Simulation summary

Q: What does r²SCAN give for monoclinic AlAsGa$_{2}$Te$_{3}$ (space group Cm)?
A: The mean distance from Te to its 2 nearest neighbours is 2.624 Å.

Q: What does MACE-MPA-0+D3(BJ) (machine-learned potential) give for Al$_{\mathrm{Si}}$ in monoclinic MgO$_{7}$Si$_{2}$Sn (space group C2) (1 in 6)?
A: The substitution energy is 1.31 eV.

Q: What does PET-OMat-S (machine-learned potential) give for orthorhombic Nb$_{2}$O$_{8}$TiW(010) (space group Cmmm) (10.3 Å film)?
A: The surface energy is 0.55 J/m².

Task: estimate the TASK result for the (100) surface of TlHBr2 (space group I4/mcm) (14.7 Å film).
Answer: ionization potential 6.62 eV

Q: What does HSE06 give for neutral Pd$_{\mathrm{Ga}}$ (5-fold site) in tetragonal Ga$_{3}$GePd$_{4}$Y$_{2}$ (space group P$\bar{4}$m2) (30-atom cell)?
A: The density of states within about 0.4 eV of the Fermi level is 0.412 states/eV per atom.

Q: What does vdW-DF-cx give for the (100) surface of Pd7In (space group I4/mmm) (7.8 Å film)?
A: The density of states within about 0.2 eV of the Fermi level is 1.320 states/eV per atom.

Q: What does r²SCAN+rVV10 give for orthorhombic BiKMg$_{2}$RbSb (space group Imm2) (remark: doubtful: it includes the strain energy of another functional's geometry)?
A: The energy of mixing from RbKMg2Bi2 and RbKMg2Sb2 in the P4mm structure is 1.536 meV/atom.

Q: What does LDA give for Te$_{\mathrm{Sb}}$ in tetragonal Al$_{5}$AsSb$_{4}$ (space group I$\bar{4}$) (1 in 16) (remark: doubtful: it includes the strain energy of another functional's geometry)?
A: The substitution energy is 0.43 eV.

Task: estimate the GFN1-xTB (tight binding) result for neutral V$_{\mathrm{Si}}$ in Si-III (32-atom cell, from the pure elements).
Answer: formation energy 1.34 eV
Experiment gives Si (Fd-3m) a vacancy formation energy of 3.6 eV (EPR).

Q: What does mBEEF give for the (110) surface of L10 FeNi (space group P4/mmm) (5.2 Å film)?
A: The density of states within about 0.2 eV of the Fermi level is 0.879 states/eV per atom, the spin polarisation near the Fermi level is -75.53 % and the largest spin moment on one atom is 3.112 μB.

Task: estimate the HSE06+D3 result for a freestanding sheet of monoclinic S$_{2}$Se$_{8}$Sn$_{5}$ (space group C2/m) (1 layer).
Answer: ionization potential 6.63 eV

Q: What does r²SCAN give for hexagonal CNbRuZr (space group P$\bar{6}$m2)?
A: The formation energy is -0.49 eV per atom.

Task: estimate the r²SCAN+SOC result for a neutral Si-on-Ta antisite in HfTa2WSi2 (space group Fmm2) (36-atom cell, from the pure elements) (remark: doubtful: it includes the strain energy of another functional's geometry).
Answer: formation energy 2.27 eV

Task: estimate the HISS result for YCuAs2 (space group I4/mmm).
Answer: density of states within about 0.2 eV of the Fermi level 0.140 states/eV per atom

Task: estimate the PBEsol+DMFT result for hexagonal Co$_{12}$P$_{7}$Zr$_{2}$ (space group P$\bar{6}$).
Answer: largest lasting moment of a d shell in the paramagnet 0.398 μB and largest instantaneous moment of a d shell 1.430 μB

Q: What does LDA give for a freestanding sheet of 4H-GaSe (1 layer)?
A: The electron affinity is 3.86 eV.
Measurements on GaSe (phase not stated) find an electron affinity of 3.35 eV.

Task: estimate the PBEsol result for neutral V$_{\mathrm{H}}$ in tetragonal AsCaHMn (space group P4/nmm) (32-atom cell).
Answer: density of states within about 0.4 eV of the Fermi level 0.429 states/eV per atom, spin polarisation near the Fermi level -15.97 %, net spin moment of the cell 13.59 μB and largest spin moment on one atom 2.136 μB

Task: estimate the r²SCAN result for Sb$_{\mathrm{Te}}$ in rhombohedral Cd$_{2}$Hg$_{2}$Se$_{3}$Te (space group R3m) (1 in 4) (remark: doubtful: the moment doesn't fit the electron count, so bands are partly filled on this k-mesh).
Answer: net spin moment of the cell 0.637 μB and largest spin moment on one atom 0.148 μB

Q: What does rev-vdW-DF2 give for rock-salt LaTe (space group Fm-3m)?
A: The volume is 34.1 Å³ per atom.
As measured, LaTe (Fm-3m) has a volume of 32.91 Å³/atom (diffraction).

Task: estimate the r²SCAN result for Br$_{\mathrm{O}}$ in corundum-type Ga$_{2}$O$_{3}$ (1 in 24).
Answer: lattice constant a 5.084 Å, lattice constant c 13.79 Å, mean distance from the doped site to its 4 nearest neighbours 2.386 Å and change in volume per atom 6.370 %

Task: estimate the r²SCAN+SOC result for neutral V$_{\mathrm{S}}$ (next to 3 Mo and 1 Y) in Chevrel-phase Mo$_{6}$S$_{8}$Y (space group R$\bar{3}$) (30-atom cell, from the pure elements) (remark: doubtful: it includes the strain energy of another functional's geometry).
Answer: formation energy 3.55 eV

Q: What does r²SCAN give for a freestanding sheet of orthorhombic CdO$_{8}$Sn$_{7}$ (space group Pmm2) (1 layer) (remark: doubtful)?
A: The ionization potential is 5.61 eV.

Task: estimate the r²SCAN+D3(BJ)-ATM result for tetragonal AlCu$_{5}$P (space group P4/mmm).
Answer: density of states within about 0.4 eV of the Fermi level 0.289 states/eV per atom

Task: estimate the PBEsol result for neutral V$_{\mathrm{Pt}}$ (site 3 of 5) in tetragonal In$_{3}$Pt$_{12}$Ti (space group P4/mmm) (32-atom cell).
Answer: density of states within about 0.4 eV of the Fermi level 0.587 states/eV per atom